crystal  symmetry  experiment  functional  result
rhombohedral ordered NaTa₀.₅Nb₀.₅O₃  R3  -  PBEsol, at 300 K with vibrations  atomic volume at room temperature with phonon contributions (PBEsol) 13.07 A^3/atom
tetragonal Zn₃FeTe₄  P4̄m2  -  r²SCAN  maximum on-site magnetic moment 3.31 Bohr magnetons; saturation magnetization 0.00 T; energy advantage of parallel spin alignment over the best alternative arrangement -145 meV per magnetic atom
CsCl-type SrCd  -  volume 32.07 Å³/atom (diffraction)  r²SCAN  V/N 33.0 A^3/atom
orthorhombic Ca₃SnH₂  Cmcm  -  r²SCAN  net magnetic moment μ 0.00 μ_B/atom
tetragonal Cd₂AuInTe₄  I4̄2m  -  r2SCAN+rVV10  net magnetic moment μ 0.00 μ_B/atom
hexagonal PaCuGe  P6₃/mmc  -  GGA-PBEsol  net magnetic moment μ 0.00 μ_B/atom
VFeB3  Cmcm  -  r²SCAN  V/N 7.8 A^3/atom
rhombohedral Li₃Y₂P₃  R3̄m  -  HSE06  calculated band gap Eg 0.27 eV
LaRhGe  Pnma  -  r²SCAN  net magnetic moment μ 0.00 μ_B/atom
rhombohedral Li₅Rh₃O₈  R3̄m  -  r²SCAN  maximum on-site magnetic moment 0.32 Bohr magnetons; saturation magnetization 0.00 T; absolute spin polarisation at the Fermi level 0.0 %; energy advantage of parallel spin alignment over the best alternative arrangement -32 meV per magnetic atom
trigonal Li₂NbF₆  P3̄1m  volume 10.95 Å³/atom (diffraction)  r²SCAN  V/N 10.8 A^3/atom
BaGeOTeSe  P212121  -  HSE06+D3  formation enthalpy -1.57 eV atom⁻¹
triclinic Li₃Al₂H₈(BH₄)  P1  -  r²SCAN  calculated band gap Eg 6.05 eV
CoMn(CO3)2  P21/c  -  r²SCAN  maximum on-site magnetic moment 4.23 Bohr magnetons; saturation magnetization 0.00 T; energy advantage of parallel spin alignment over the best alternative arrangement -19 meV per magnetic atom
hexagonal Na₃Li₂Co₃N₃  P6̄2m  -  r²SCAN  calculated minimum direct energy gap 0.12 eV
monoclinic Cu₂MgTiO₄  C2/c  -  r²SCAN  formation enthalpy -2.20 eV atom⁻¹